With r2SCAN, we obtain for Be2BrF3 [C2] a volume per atom of 16.0 A^3/atom.

With r2SCAN, we obtain for CsAgCl2 [P4/nmm] a volume per atom of 31.6 A^3/atom. In the lab, CsAgCl2 (Cmcm) shows a volume of 29.84 Å³/atom (diffraction).

Calculations on AgInS$_2$ [R-3m] with r2SCAN yield a volume per atom of 19.9 A^3/atom. In experiments on AgInS2 (R-3m), the volume is 19.76 Å³/atom (diffraction).

Calculations on Na$_2$BaNb$_2$O$_7$ [I4/mmm] with r2SCAN yield a volume per atom of 13.6 A^3/atom.

With r2SCAN, we obtain for PrHoO$_2$Te [I4mm] a volume per atom of 20.3 A^3/atom.

With r2SCAN+rVV10, we obtain for Bi2Te3-type In$_2$Te$_3$ a volume per atom of 30.9 A^3/atom. Experimentally, In2Te3 (F-43m) has a volume of 35.18 Å³/atom (diffraction).

Calculations on CdPbBi2 [P4/mmm] with r2SCAN+rVV10 yield a volume per atom of 28.9 A^3/atom.

With r2SCAN, we obtain for Zr2GeWN6 [R3] a volume per atom of 12.5 A^3/atom.

With r2SCAN+rVV10, we obtain for Na$_2$MgPb [P6$_3$/mmc] a volume per atom of 28.1 A^3/atom. Experimentally, it has a volume of 28.75 Å³/atom (293 K, diffraction).

With r2SCAN+rVV10, we obtain for BeScI [P-3m1] a volume per atom of 22.9 A^3/atom.

Calculations on SnAsTe [P-3m1] with vdW-DF3-opt2 yield a volume per atom of 28.6 A^3/atom.

With r2SCAN+rVV10, we obtain for SrCaCu$_2$Sb$_4$ [P4mm] a volume per atom of 24.7 A^3/atom.

Calculations on Cs$_2$YIO$_6$ [Fm-3m] with HSE06 yield a volume per atom of 15.3 A^3/atom.

Calculations on Hf$_3$Zr$_3$TcBi$_2$ [P-62m] with r2SCAN yield a volume per atom of 22.3 A^3/atom.

Calculations on clinopyroxene NaInGe$_2$O$_6$ with HSE06 yield a volume per atom of 12.7 A^3/atom. In experiments on it, the volume is 12.54 Å³/atom (293 K, diffraction).

Calculations on AgCuS [Cmcm] with r2SCAN+rVV10 yield a volume per atom of 17.8 A^3/atom. When AgCuS (Cmcm) is measured, the volume is 18.00 Å³/atom (diffraction).